[r2SCAN] YAl2 (Fd-3m): volume per atom = 20 Å³/atom
[PBEsol] trigonal LiNiSb (P-3m1, #164): heat of formation = -0.4 eV/atom
[r2SCAN] rhombohedral Bi2Sb2Te3 (R-3m, #166), temperature: 300: Seebeck coefficient at zero doping and T = 300 K supported by both carrier scattering models = 2 uV/K
[r2SCAN] orthorhombic NaOs2O5Cl2 (Amm2, #38): crystallographic density D_x = 5.68 g/cc, cohesive energy of the solid = 4.59 eV/atom, total density of states (TDOS) at E_F = 0.494 per eV per atom
[r2SCAN+rVV10] hexagonal KPb2SbTe4 (P6_3/mmc, #194) (remark: without LO-TO splitting): maximum zone-center phonon frequency (no LO-TO splitting) = 157 cm^-1
[r2SCAN] LiIrGa2 (Fm-3m): rms Fermi velocity = 9.19 10⁵ m/s
[r2SCAN] TiMo2Al (Fm-3m) (remark: the magnetic order is undecided): magnetic moment = 0.2 μ_B/atom
[r2SCAN, averaged at 300 K] rhombohedral ZnGa2GeO6 (R3, #146): average hole effective mass = 3.36 m_0
[r2SCAN+rVV10 with independent particles and r2SCAN+rVV10's gap, at long wavelengths] orthorhombic K2SiAs2 (Ibam, #72): IPA birefringence Δn(0) in the static limit = 0.436, index of refraction n(λ → ∞) at the independent-particle level = 2.56
[r2SCAN+rVV10] GaGeO2(PO4) (P1): heat of formation = -2.1 eV/atom
[r2SCAN+rVV10] orthorhombic Nb2TeSI2 (Imm2, #44): magnetic moment = 0.0 μ_B/atom
[r2SCAN] monoclinic K2ZrO3 (potassium zirconate) (C2/m, #12): crystallographic density D_x = 3.89 g/cc, decomposition energy ΔE_d (compound minus competing phases) = -28 meV/atom, cohesive energy of the solid = 5.34 eV/atom; vs measured: K2ZrO3 (Pnma): density 3.3 g/cm³ (single crystal, X-ray density, X-ray diffraction)
[vdW-DF3-opt2] tetragonal Ta2Se (P4/nmm, #129): volume per atom = 19 Å³/atom; vs measured: volume 18.67 Å³/atom (diffraction)
[r2SCAN] zircon-type lutetium orthophosphate: orientationally averaged coefficient of linear thermal expansion α_L at 300 K from fully quasiharmonic r²SCAN calculations = 4.9 ×10⁻⁶ K⁻¹, proportion of the positive part of the thermal expansion coefficient α at 300 K cancelled by phonons with Grüneisen parameter γ < 0, from the r2SCAN functional = 3 %; vs measured: linear thermal expansion coefficient 6.44 10⁻⁶/K (zircon, 298 to 1273 K, average over axes, high-temperature XRD)
[PBEsol, harmonic] RuOsB2 (Imm2), element: Ru: 1D u_rms (Ru, 298 K, PBEsol) = 0.043 angstrom
[r2SCAN] orthorhombic NaTaO2F2 (Pnc2, #30): volume per atom = 13 Å³/atom